[PBE] rhombohedral aluminium carbide [R-3m, No. 166]: calculated density = 2.931 g/cm³, mean NN distance = 1.974 Å, unit-cell edge length a = 3.354 Å, c-axis lattice parameter = 25.12 Å, mean radius of the first coordination shell around the aluminum site = 2.052 Å [experiment: density = 2.99 g/cm³ (hexagonal), a = 3.33, c = 24.89 Å (X-ray diffraction)]
[PBE] Ge3N2 [R-3m, No. 166]: calculated density = 6.293 g/cm³, mean NN distance = 2.199 Å, unit-cell edge length a = 2.980 Å, c-axis lattice parameter = 25.32 Å, mean radius of the first coordination shell around the germanium site = 2.237 Å
[PBE+D3(BJ)] TaNb3S4Se4 [P3m1]: calculated density = 6.267 g/cm³, mean NN distance = 2.518 Å, unit-cell edge length a = 3.364 Å, c-axis lattice parameter = 24.44 Å, average Nb-site bond length (6 nearest neighbors) = 2.531 Å
[PBE] SrMn2O4 [C2/c, No. 15]: calculated density = 4.595 g/cm³, mean NN distance = 1.978 Å, unit-cell edge length a = 6.889 Å, cell parameter along the b axis = 9.232 Å, c-axis lattice parameter = 6.868 Å, conventional unit cell angle β = 120.1 deg
[PBEsol] As2S2Te [I41md] (remark: doubtful): calculated density = 4.193 g/cm³, mean NN distance = 2.331 Å
[PBE] K4ZnSbAs [R3m, No. 160]: calculated density = 2.440 g/cm³, mean NN distance = 3.025 Å, unit-cell edge length a = 5.925 Å, c-axis lattice parameter = 28.10 Å, mean radius of the first coordination shell around the antimony site = 2.514 Å
[PBE] Pd4S5F3 [Imm2, No. 44], at a pressure of 12 GPa: calculated density = 5.797 g/cm³, mean NN distance = 2.172 Å, minimum distance from S to its nearest neighbors = 2.240 Å, d_max from S to its first coordination shell = 2.875 Å, relative change in volume ΔV/V0 = -23.22 %
[PBEsol] Co2AgCu3 [Pm]: calculated density = 9.577 g/cm³, mean NN distance = 2.507 Å, unit-cell edge length a = 4.391 Å, cell parameter along the b axis = 2.579 Å, c-axis lattice parameter = 6.376 Å, conventional unit cell angle β = 91.08 deg
[PBE] Ca2HfTeO6 [C2/m, No. 12]: calculated density = 5.818 g/cm³, mean NN distance = 2.146 Å, unit-cell edge length a = 9.962 Å, cell parameter along the b axis = 5.845 Å, c-axis lattice parameter = 5.749 Å, conventional unit cell angle β = 124.7 deg
[PBE+D3(BJ)] ordered WS1.5Te0.5 [P-6m2, No. 187], P3m1-ordered, unlike-pair fraction 15%: calculated density = 8.674 g/cm³, mean NN distance = 2.490 Å, unit-cell edge length a = 3.229 Å, c-axis lattice parameter = 25.09 Å
[PBEsol] HfSn3O8 [P-4m2]: calculated density = 8.120 g/cm³, mean NN distance = 2.037 Å, unit-cell edge length a = 3.561 Å, c-axis lattice parameter = 10.69 Å, average Sn-site bond length (4 nearest neighbors) = 2.041 Å
[PBE+D3(BJ)] MoReS4 [P-6m2]: calculated density = 6.704 g/cm³, mean NN distance = 2.398 Å, unit-cell edge length a = 3.136 Å, c-axis lattice parameter = 11.94 Å, average S-site bond length (3 nearest neighbors) = 2.398 Å
[PBEsol] beta-HgS [F-43m]: calculated density = 7.625 g/cm³, mean NN distance = 2.543 Å, unit-cell edge length a = 5.874 Å, average Hg-site bond length (4 nearest neighbors) = 2.543 Å [experiment: density = 7.7 g/cm³ (zincblende, 300 K), a = 5.85 Å (zincblende, 300 K)]
[r²SCAN] calcium orthoplumbate [Pbam, No. 55]: calculated density = 5.993 g/cm³, mean NN distance = 2.227 Å, unit-cell edge length a = 5.853 Å, cell parameter along the b axis = 9.791 Å, c-axis lattice parameter = 3.398 Å, average Ca-site bond length (7 nearest neighbors) = 2.467 Å [experiment: a = 5.836, b = 9.745, c = 3.381 Å (on the paper's own axes)]
[PBEsol] Cd2SbBr [P3m1, No. 156]: calculated density = 5.200 g/cm³, mean NN distance = 2.771 Å, unit-cell edge length a = 4.708 Å, c-axis lattice parameter = 7.097 Å, mean radius of the first coordination shell around the cadmium site = 2.811 Å
[PBE] HfWN2 [P3m1, No. 156]: calculated density = 14.66 g/cm³, mean NN distance = 2.228 Å, unit-cell edge length a = 2.949 Å, c-axis lattice parameter = 23.48 Å, average Hf-site bond length (6 nearest neighbors) = 2.285 Å
[PBE] zirconium(IV) selenide [P4_2/nmc, No. 137]: calculated density = 5.682 g/cm³, mean NN distance = 2.699 Å, unit-cell edge length a = 4.652 Å, c-axis lattice parameter = 6.730 Å, average Se-site bond length (2 nearest neighbors) = 2.699 Å [experiment: ZrSe2 (hexagonal, P-3m1): density = 5.48 g/cm³]
[PBE] ordered Hf0.25Zr0.25Ti0.5Cr2 [P3m1, No. 156]: calculated density = 7.590 g/cm³, mean NN distance = 2.566 Å, unit-cell edge length a = 4.980 Å, c-axis lattice parameter = 7.959 Å, mean radius of the first coordination shell around the chromium site = 2.655 Å
[PBEsol] SrLaInO4 [I4mm, No. 107]: calculated density = 6.355 g/cm³, mean NN distance = 2.165 Å, unit-cell edge length a = 4.111 Å, c-axis lattice parameter = 12.54 Å, average In-site bond length (6 nearest neighbors) = 2.113 Å
[PBE] TiCoNiAg [P4mm, No. 99]: calculated density = 8.318 g/cm³, mean NN distance = 2.551 Å, unit-cell edge length a = 3.043 Å, c-axis lattice parameter = 5.895 Å, average Ag-site bond length (14 nearest neighbors) = 2.838 Å
[PBEsol] theta-TaN [P-6m2]: calculated density = 15.19 g/cm³, mean NN distance = 2.218 Å, unit-cell edge length a = 2.926 Å, c-axis lattice parameter = 2.874 Å, average Ta-site bond length (6 nearest neighbors) = 2.218 Å [experiment: a = 2.933, c = 2.864 Å (WC type, formed under pressure); TaN (hexagonal, P-62m): density = 14.1 g/cm³ (directly measured, not X-ray density)]
[PBE] MnCoNi2B4 [Pm, No. 6]: calculated density = 7.120 g/cm³, mean NN distance = 1.962 Å, unit-cell edge length a = 3.971 Å, cell parameter along the b axis = 3.009 Å, c-axis lattice parameter = 5.358 Å, conventional unit cell angle β = 90.55 deg
[PBE+D3(BJ)] ZrReS4 [P-6m2, No. 187]: calculated density = 5.797 g/cm³, mean NN distance = 2.475 Å, unit-cell edge length a = 3.379 Å, c-axis lattice parameter = 11.75 Å, average Zr-site bond length (6 nearest neighbors) = 2.535 Å
[PBEsol] Zn2ZrSiO6 [R3, No. 146]: calculated density = 5.717 g/cm³, mean NN distance = 1.864 Å, unit-cell edge length a = 5.065 Å, c-axis lattice parameter = 13.57 Å, average Zr-site bond length (6 nearest neighbors) = 2.094 Å
[PBE] ordered CdS0.5Se0.5 [Pmn2_1, No. 31]: calculated density = 5.000 g/cm³, mean NN distance = 2.598 Å, unit-cell edge length a = 4.288 Å, cell parameter along the b axis = 8.589 Å, c-axis lattice parameter = 6.058 Å, average Cd-site bond length (4 nearest neighbors) = 2.627 Å
[PBE] Li2MgIn [Fm-3m, No. 225]: calculated density = 3.361 g/cm³, mean NN distance = 2.906 Å, unit-cell edge length a = 6.712 Å, average In-site bond length (8 nearest neighbors) = 2.906 Å
[r2SCAN+D3(BJ)] TaPtS4 [P2/m]: calculated density = 7.018 g/cm³, mean NN distance = 2.422 Å, unit-cell edge length a = 5.663 Å, cell parameter along the b axis = 3.509 Å, c-axis lattice parameter = 6.004 Å, conventional unit cell angle β = 90.25 deg
[r²SCAN] ordered Zr0.5Ti0.5CoAs [P-4m2, No. 115]: calculated density = 7.324 g/cm³, mean NN distance = 2.453 Å, unit-cell edge length a = 4.025 Å, c-axis lattice parameter = 5.694 Å, average As-site bond length (4 nearest neighbors) = 2.465 Å
[rev-vdW-DF2] MoTiSe3Te [P2_1/m, No. 11]: calculated density = 6.371 g/cm³, mean NN distance = 2.583 Å, unit-cell edge length a = 6.205 Å, cell parameter along the b axis = 3.446 Å, c-axis lattice parameter = 12.39 Å, conventional unit cell angle β = 90.13 deg
[PBE] SrLa2SnO6 [R32, No. 155]: calculated density = 5.291 g/cm³, mean NN distance = 2.173 Å, unit-cell edge length a = 6.229 Å, c-axis lattice parameter = 16.25 Å, average La-site bond length (6 nearest neighbors) = 2.450 Å
[PBE] NaCsNbSe2 [P3m1, No. 156]: calculated density = 4.524 g/cm³, mean NN distance = 2.873 Å, unit-cell edge length a = 3.840 Å, c-axis lattice parameter = 11.70 Å, average Cs-site bond length (3 nearest neighbors) = 3.343 Å
[PBEsol] CdTaVO6 [P-1, No. 2], P-1-ordered, unlike-pair fraction 67%: calculated density = 6.465 g/cm³, mean NN distance = 1.838 Å, unit-cell edge length a = 5.174 Å, cell parameter along the b axis = 6.876 Å, c-axis lattice parameter = 7.330 Å